DFT results

According to PBE, Cs2NaYF6 in Fm-3m has a volume per atom of 19.5 Å³/atom.

According to r²SCAN+rVV10, CrOF in I41md has a volume per atom of 12.2 Å³/atom.

According to r2SCAN, 1T-Li2NiO2 has a volume per atom of 8.3 Å³/atom. In the lab, Li2NiO2 (Immm) shows a volume of 9.39 Å³/atom (diffraction).

According to r2SCAN, LiBaAs in P-6m2 has a volume per atom of 27.2 Å³/atom.

At the r²SCAN+U level, ZnMn4Fe2O7 in C2/m shows a volume per atom of 10.6 Å³/atom.

At the rev-vdW-DF2 level, NO3Cl in P21 shows a volume per atom of 17.0 Å³/atom.

At the r²SCAN+rVV10 level, Cu2HgSiS4 in Pmn21 shows a volume per atom of 19.0 Å³/atom.

According to r2SCAN, Li3NiO3 in P312 has a volume per atom of 8.5 Å³/atom.